Simulation summary

ordered Ge₀.₅Si₀.₅O₂ [Fmmm], 16 GPa by DFT-PBEsol -> volume 17.1 Å³/atom
ordered NiGe₀.₅Si₀.₅ [Pmn2₁], uniaxial strain ∥ [010]: +2% by DFT-PBEsol -> density of states within about 0.2 eV of the Fermi level 0.303 states/eV per atom, energy relative to the unstrained cell 2.306 meV/atom, uniaxial stress, positive in tension 2.595 GPa
ordered In₀.₇₅Al₀.₂₅Sb [R3m], +3% (0001) biaxial strain by DFT-PBEsol -> lattice constant a 4.688 Å, lattice constant c 87.50 Å, density 5.137 g/cm³, mean distance to the nearest neighbour 2.785 Å, shortest distance from Sb to its first shell of neighbours 2.672 Å, longest distance from Sb to its first shell of neighbours 2.852 Å
Bi₃SbTe₆ [R3m], -0.5% (0001) biaxial strain by DFT-r2SCAN -> calculated smallest direct gap 0.599 eV
zinc metastannate [R32] by rigid-ion Morse (force field) (remark: without LO-TO splitting) -> highest zone-center phonon 771 cm-1
Rb₂Pd₃Te₄ [Fddd] by PET-MAD-S 1.6 (machine-learned potential) (remark: without LO-TO splitting) -> highest zone-center phonon 199 cm-1
iron(II) iodide, atomically thin sheet, uniaxially strained by +2% along a shortest lattice vector, transverse dimensions unchanged by DFT-PBEsol -> magnetic moment 1.33 μB/atom
Zr₂CO [P4/mmm] by DFT-PBE -> volume 12.6 Å³/atom
α-NiS [P63/mmc], +1% biaxial strain in the (0001) plane by DFT (LDA) -> volume 12.5 Å³/atom [measured: unstrained NiS (P63/mmc): volume = 13.71 Å³/atom (300 K, diffraction)]
Nb2ZrTiO8 [P-42m] by DFT-PBE (remark: without LO-TO splitting) -> highest zone-center phonon 693 cm-1
Hf₂ZrWC₄ [C2/m] by DFT-r2SCAN -> shortest distance from Zr to its first shell of neighbours 2.304 Å, longest distance from Zr to its first shell of neighbours 2.306 Å
TaW2O8 [Cmmm] by CHGNet 0.3.0 (machine-learned potential) -> bulk modulus 237 GPa